LDA run on Pca2₁ Hf0.5Zr0.5O2 with 6.25% Y on cation sites, compensated by vacancies on 1.56% of O sites, (001) epitaxial film, -2% biaxial strain, alloy modeled by one Hf15Zr15Y2O63 SQS (remark: not checked against measurements) finished: lattice parameter a = 5.103 Å, cell parameter b = 4.912 Å, lattice constant c = 5.117 Å
r2SCAN+rVV10 run on layered hexagonal (held flat) AlN with Sc on 41.7% of the cation sites, with the dopants filling adjacent basal planes in turn, stress-free, Al28Sc20N48 cell finished: lattice parameter a = 3.505 Å, lattice constant c = 4.236 Å
PBEsol run on perovskite SrTiO3, stress-free, space group R3c, pseudocubic axes a ≤ b ≤ c (remark: its symmetry isn't settled) finished: lattice parameter a = 3.892 Å, unit-cell edge length b = 3.892 Å, lattice parameter c = 3.894 Å, volume per f.u. = 58.99 Å3
PBEsol run on tetragonal YAu2 (space group I4/mmm) finished: lattice parameter a = 3.681 Å, lattice parameter c = 8.944 Å [experiment: a = 3.691, c = 8.959 Å (MoSi2 type)]
r2SCAN+rVV10 run on Al,Ge-codoped polar orthorhombic (Pca2_1) ZrO2 with Al on 12.5% and Ge on 6.25% of the cation sites and compensating vacancies on 3.12% of the O sites, cell and ions relaxed to zero stress, single Zr26Al4Ge2O62 SQS cell (remark: not checked against measurements; the polar phase is strongly distorted) finished: lattice parameter a = 5.276 Å, cell parameter b = 5.014 Å, lattice constant c = 5.049 Å
r2SCAN run on h-BN-like Al0.67Sc0.33N with 6.25% Ti and 2.08% compensating vacancies on the cation sublattice, constrained to be planar, cell and ions relaxed to zero stress, single Al28Sc16Ti3N48 SQS cell (remark: not checked against measurements) finished: lattice parameter a = 3.451 Å, lattice constant c = 4.295 Å
LDA run on cubic rocksalt (B1) AlN with 2.08% boron substitution on the cation sublattice, cell and ions relaxed to zero stress, single Al47BN48 SQS cell (remark: not checked against measurements) finished: lattice parameter a = 4.012 Å
PBEsol run on rutile TiO2, (100) film at -1% biaxial strain, space group Pnnm, the ideal rutile cell's axes (remark: not checked against measurements; its symmetry isn't settled) finished: lattice parameter a = 4.649 Å, unit-cell edge length b = 4.547 Å, lattice parameter c = 2.910 Å, volume per f.u. = 30.76 Å3
r2SCAN+rVV10 run on polar Pca2₁ phase of HfO2 with 6.25 cat.% Sn, (001) epitaxial film, +2% biaxial strain, alloy modeled by one Hf30Sn2O64 SQS (remark: not checked against measurements) finished: lattice parameter a = 5.340 Å, cell parameter b = 5.116 Å, lattice constant c = 4.997 Å
r2SCAN+rVV10 run on wurtzite GaN with 16.7% B on the cation sublattice, (0001) epitaxial film, +1% biaxial strain, alloy modeled by one Ga40B8N48 SQS (remark: not checked against measurements) finished: lattice parameter a = 3.101 Å, lattice constant c = 4.996 Å
PBEsol run on anatase polymorph of TiO2 with 1 O-site vacancy and substitution of 2 Ti by La per 16 formula units, lowest-energy config. found, stress σ = 0, s.g. P1, ideal anatase axes a ≤ b (remark: not checked against measurements; the anatase cell is partly reconstructed; functionals give different space groups) finished: lattice parameter a = 3.781 Å, unit-cell edge length b = 3.834 Å, lattice parameter c = 9.749 Å, volume per f.u. = 35.32 Å3, largest departure of a unit-cell angle from 90° = 1.4 degrees
LDA run on perovskite BaSnO3, (111) film at -2% biaxial strain, space group C2/c, pseudocubic axes a ≤ b ≤ c (remark: not checked against measurements; its symmetry isn't settled) finished: lattice parameter a = 4.049 Å, unit-cell edge length b = 4.049 Å, lattice parameter c = 4.057 Å, volume per f.u. = 66.44 Å3, average M–X–M angle between connected octahedra = 173.8 degrees, largest departure of a unit-cell angle from 90° = 1.4 degrees
r2SCAN+rVV10 run on polar Pca2₁ ZrO2 with anion-site N at 3.12% and charge-compensating O vacancies at 1.56% of the O sites, fully relaxed Zr32O61N2 supercell (remark: not checked against measurements) finished: lattice parameter a = 5.266 Å, cell parameter b = 5.064 Å, lattice constant c = 5.102 Å
PBEsol run on Pca2₁ ZrO2 with 6.25% La on cation sites, compensated by vacancies on 1.56% of O sites, (111) epitaxial film, +2% biaxial strain, alloy modeled by one Zr30La2O63 SQS (remark: not checked against measurements) finished: lattice parameter a = 5.324 Å, cell parameter b = 5.119 Å, lattice constant c = 5.147 Å
PBEsol run on layered hexagonal AlN doped with 4.17 cat% Er, held flat, cell and ions relaxed to zero stress, single Al46Er2N48 SQS cell (remark: not checked against measurements) finished: lattice parameter a = 3.329 Å, lattice constant c = 4.189 Å
r2SCAN run on layered hexagonal AlN, held flat, in-plane lattice fixed to that of wurtzite (0001) at -3% biaxial strain (remark: not checked against measurements) finished: lattice parameter a = 3.014 Å, lattice constant c = 4.594 Å
r2SCAN+rVV10 run on wurtzite Ga0.75Sc0.25N with 12.5% In on the cation sublattice, cell and ions relaxed to zero stress, single Ga30Sc12In6N48 SQS cell (remark: not checked against measurements) finished: lattice parameter a = 3.310 Å, lattice constant c = 5.261 Å
r2SCAN run on polar Pca2₁ phase of ZrO2 with 25 cat.% Ce, cell and ions relaxed to zero stress, single Zr24Ce8O64 SQS cell (remark: the polar phase is strongly distorted) finished: lattice parameter a = 5.348 Å, cell parameter b = 5.184 Å, lattice constant c = 5.207 Å
r2SCAN run on layered hexagonal GaN doped with 8.33 cat% Lu, held flat, Ga44Lu4N48 SQS supercell, one configuration, coherent with wurtzite (0001) at -1% biaxial strain (remark: not checked against measurements) finished: lattice parameter a = 3.196 Å, lattice constant c = 5.330 Å
HSE06 run on germanium-doped wurtzite AlN (12.5% of the cation sites) with 4.17% compensating cation vacancies, cell and ions relaxed to zero stress, single Al40Ge6N48 SQS cell (remark: not checked against measurements) finished: lattice parameter a = 3.114 Å, lattice constant c = 4.984 Å
LDA run on anatase polymorph of TiO2 with 1 O-site vacancy and substitution of 1 Ti by Ba per 16 formula units, most favorable arrangement found, cell and ions relaxed, space group Pm, axes referred to ideal anatase, a ≤ b (remark: not checked against measurements; the anatase cell is partly reconstructed) finished: lattice parameter a = 3.742 Å, unit-cell edge length b = 3.775 Å, lattice parameter c = 9.602 Å, volume per f.u. = 33.89 Å3, largest departure of a unit-cell angle from 90° = 1.9 degrees
PBEsol run on tetragonal Ru2Al3 (space group I4/mmm), Os2Al3-type finished: lattice parameter a = 3.075 Å, lattice parameter c = 14.252 Å
r2SCAN run on Ta3AlC2 (space group P63/mmc) finished: lattice parameter a = 3.0876 Å, lattice parameter c = 19.1877 Å [experiment: a = 3.1, c = 19.2 Å (293 K, diffraction)]
r2SCAN+rVV10 run on Sn-alloyed BaTiO3 perovskite with 5 Sn on the Ti sublattice per 8 formula units, one quasi-random cell, stress-free, space group Amm2, pseudocubic axes a ≤ b ≤ c (remark: not checked against measurements) finished: lattice parameter a = 4.057 Å, unit-cell edge length b = 4.091 Å, lattice parameter c = 4.091 Å, volume per f.u. = 67.89 Å3, average M–X–M angle between connected octahedra = 177.2 degrees, largest departure of a unit-cell angle from 90° = 0.1 degrees